Calculated properties

Compound & Space group & Case & Theory & Remark & Result & measured \\
\hline
zinc-blende boron phosphide & - & - & SevenNet-0+D3(BJ) (machine-learned potential) & - & atomic volume 11.4 Å3/atom & volume = 11.77 Å³/atom (diffraction) \\
RhCo & P-6m2, hexagonal & - & LDA & - & electronic DOS in a window of about ±0.2 eV centered on the Fermi energy 1.404 states/eV per atom; average Fermi velocity 3.072 10⁵ m/s; spin polarization near the Fermi level -1.12 %; maximum site-projected spin moment 1.795 μB & - \\
ordered Sn$_{0.5}$Ge$_{0.25}$Si$_{0.25}$ & R3m, rhombohedral & (11-20) facet, 8.5 Å film with H-terminated surfaces & AM05 & - & E$_{vac}$ − E$_{CBM}$ 3.52 eV & - \\
Ta$_3$Pb$_3$SeS$_5$ & P31m, trigonal & - & PET-OMat-S (machine-learned potential) & - & atomic volume 22.7 Å3/atom & - \\
LaYAl2O6 & I-42m & - & GGA-PBEsol & - & atomic volume 10.4 Å3/atom & - \\
magnesia (MgO) & - & (10-10)-oriented slab, roughly 14 Å in thickness, outermost Mg sites occupied by Cd & LDA & - & E$_{vac}$ − E$_{CBM}$ 4.41 eV & - \\
hafnium orthosilicate (HfSiO$_4$) & F-43m, cubic & (110) facet, 8.7-Å-thick slab & GGA-PBE & - & E$_{vac}$ − E$_{CBM}$ 5.16 eV & - \\
CaMg$_2$Sb$_2$ & P-3m1, trigonal & (0001) facet, 22.4-Å-thick slab & PET-OMAD-S (machine-learned potential) & - & surface energy per unit area 0.57 J m-2 & - \\
rhombohedral antimony triselenide & - & isolated sheet, 2-layer slab & r2SCAN+D4 & - & theoretical VBM–CBM gap 0.49 eV & bulk Sb2Se3 (orthorhombic, Pnma): band gap = 1.2 eV \\
rock-salt scandium mononitride & - & - & SevenNet-0 (machine-learned potential) & - & VRH shear modulus G 100.2 GPa; Young's modulus (Voigt–Reuss–Hill average) 253.3 GPa; elastic constant C$_{11}$ 297.8 GPa; elastic constant C$_{12}$ 119.1 GPa; elastic constant C$_{44}$ 108.2 GPa; Hill-averaged Poisson ratio 0.264 & - \\
Al$_4$AsPS$_3$ & P-6m2, hexagonal & - & GGA-PBE & doubtful: the cell and its end members may not have kept one structure & ΔE$_{mix}$ vs. P-6m2 Al$_4$P$_2$S$_3$ and P-6m2 Al$_4$As$_2$S$_3$ 14.56 meV/atom & - \\
L10 NiFe & P4/mmm, tetragonal & (110) facet, 3.6-Å-thick slab & GGA-PBE & - & electronic DOS in a window of about ±0.2 eV centered on the Fermi energy 1.060 states/eV per atom; spin polarization near the Fermi level -67.98 %; maximum site-projected spin moment 2.909 μB & - \\
Zn$_3$PbSn$_2$P$_6$ & P-4m2, tetragonal & neutral missing phosphorus atom (site 3 of 3), 24-site supercell, all Δμ = 0 relative to the elemental phases & PET-OMat-S (machine-learned potential) & - & energy of formation 0.62 eV & - \\
SnGeC2 & - & sheet & PBE+D3(BJ) & - & E$_{vac}$ − E$_{CBM}$ 3.16 eV & - \\
ordered Mg$_{0.5}$Hg$_{0.5}$Se$_{0.25}$S$_{0.75}$ & Fmm2, orthorhombic & antimony-for-sulfur substitution (site 1 of 2), sublattice concentration 1/12 & r²SCAN & - & theoretical maximum gap around the Fermi energy 0.596 eV; theoretical highest occupied to lowest unoccupied eigenvalue gap 0.000 eV & - \\
Pb$_4$SnSe$_5$ & R-3m, rhombohedral & (11-20) facet, 4.3-Å-thick slab & GGA-PBEsol & - & surface energy per unit area 0.27 J m-2 & - \\
ordered Ta$_{0.5}$Nb$_{0.5}$SeTe & P-6m2, hexagonal & neutral missing tellurium atom, 24-atom supercell & r²SCAN & doubtful & electronic DOS in a window of about ±0.4 eV centered on the Fermi energy 0.654 states/eV per atom & - \\
Nb$_4$CoSi & P4/mcc, tetragonal & - & GGA-PBEsol & - & a 6.131 Å; lattice parameter c 4.965 Å; calculated density 8.162 g cm⁻³; nearest-neighbor distance averaged over all atoms 2.538 Å; separation of the closest pair of atoms 2.483 Å & - \\
Cd3F2Br4 & I4/mmm & - & PET-MAD-S 1.6 (machine-learned potential) & - & VRH shear modulus G 8.57 GPa; Young's modulus (Voigt–Reuss–Hill average) 23.52 GPa; elastic constant C$_{11}$ 44.53 GPa; elastic constant C$_{12}$ 22.50 GPa; elastic constant C$_{13}$ 11.78 GPa; elastic constant C$_{33}$ 105.2 GPa & - \\
beta-diantimony tetroxide & C2/c, monoclinic & (001) facet, 11.7-Å-thick slab & r²SCAN & - & nearest-neighbor distance averaged over all atoms 1.998 Å; extent of the slab's atomic coordinates along the surface normal 10.90 Å; separation of the closest pair of atoms 1.945 Å & - \\
ZrSiC$_2$ & R3m, rhombohedral & - & GGA-PBEsol & without LO-TO splitting & highest optical phonon frequency at Γ 764 1/cm & - \\
CsCl-type SiCo & Pm-3m & (110) surface, 9.8 Å film & GGA-PBEsol & - & electronic DOS in a window of about ±0.2 eV centered on the Fermi energy 0.638 states/eV per atom; spin polarization near the Fermi level -5.38 %; maximum site-projected spin moment 0.573 μB & - \\
zinc gallium selenide (ZnGa$_2$Se$_4$) & I-4, tetragonal & antimony-for-zinc substitution, doped at 1 in 5, biaxially strained by +3% in the (001) plane & GGA-PBE & doubtful: the moment doesn't fit the electron count, so bands are partly filled on this k-mesh & total magnetic moment per cell 0.749 μB; maximum site-projected spin moment 0.139 μB & - \\
CuAuSn & I4/mmm, tetragonal & - & r²SCAN & - & electronic DOS in a window of about ±0.2 eV centered on the Fermi energy 0.282 states/eV per atom & - \\
ordered MgCrPBr$_{0.75}$Cl$_{0.25}$ & Imm2, orthorhombic & - & GGA-PBEsol & - & mean bond length at the Cl site for 4-fold coordination 2.560 Å & - \\
ordered In$_{0.5}$Ga$_{0.5}$Se & P-3m1, trigonal & - & MACE-MPA-0+D3(BJ) (machine-learned potential) & without LO-TO splitting & highest optical phonon frequency at Γ 260 1/cm & - \\
thallous oxide (Tl$_2$O) & - & isolated sheet & GGA-PBEsol & - & IP 4.85 eV & - \\
CdHgSSe & R3m & (11-20) surface, 4.2 Å film & LDA & - & IP 5.81 eV & - \\
wurtzite AlN & P63mc & (10-10) surface, 8.1 Å film & HSE06@PBE & - & E$_{vac}$ − E$_{CBM}$ 2.73 eV & AlN (wurtzite, P63mc): electron affinity = 1.9 eV (298 K) \\
molybdenum ditelluride (MoTe$_2$) & - & antimony-for-tellurium substitution in a sheet, sublattice concentration 1/24 & GGA-PBE & doubtful: it includes the strain energy of another functional's geometry & ΔE$_{sub}$ 1.25 eV & - \\
NaTl-type LiZn & - & (111) facet, 3.6-Å-thick slab & PET-MAD-S 1.6 (machine-learned potential) & - & surface energy per unit area 0.54 J m-2 & - \\
beta-indium monoselenide & P6$_3$/mmc, hexagonal & isolated sheet, 2-layer slab & WC & - & E$_{vac}$ − E$_{CBM}$ 4.67 eV & InSe (layered, R3m): electron affinity = 4.45 eV (few layers) \\